Benchmark for CsGeB3O7 (Pna21)

### Band gap
| source | value | notes |
|---|---|---|
| PBE0 | 7.40 eV | calculated |
| LDA | 4.88 eV | calculated |
| PBEsol | 4.71 eV | calculated |
| BEEF-vdW | 4.60 eV | calculated |
| G₀W₀@r2SCAN, on the r2SCAN structure | 8.30 eV | calculated |
| r²SCAN | 5.52 eV | calculated |
| r2SCANh | 6.51 eV | calculated |
| AM05 | 4.81 eV | calculated |
| HSE06 | 6.64 eV | calculated |
| PBE | 4.54 eV | calculated |
| r2SCAN+D3 | 5.58 eV | calculated |
| PBEsol-1/2, on the r2SCAN structure | 6.91 eV | calculated |
| rVV10 | 4.29 eV | calculated |
| r2SCAN0 | 7.98 eV | calculated |
| lab | 5.76 eV | - |

### Volume
| source | value | notes |
|---|---|---|
| PBE0 | 14.22 Å³/atom | calculated |
| PBE | 14.66 Å³/atom | calculated |
| SCAN | 13.67 Å³/atom | calculated |
| optB86b-vdW | 13.63 Å³/atom | calculated |
| LAK | 13.84 Å³/atom | calculated |
| LDA | 12.94 Å³/atom | calculated |
| HSEsol | 13.6 Å³/atom | calculated |
| revTPSS | 14.31 Å³/atom | calculated |
| B3LYP | 14.83 Å³/atom | calculated |
| vdW-DF3-opt2 | 13.57 Å³/atom | calculated |
| AM05 | 14.35 Å³/atom | calculated |
| HSE06 | 14.22 Å³/atom | calculated |
| r²SCAN | 13.8 Å³/atom | calculated |
| PBEsol | 13.77 Å³/atom | calculated |
| lab | 13.69 Å³/atom | 293 K, diffraction |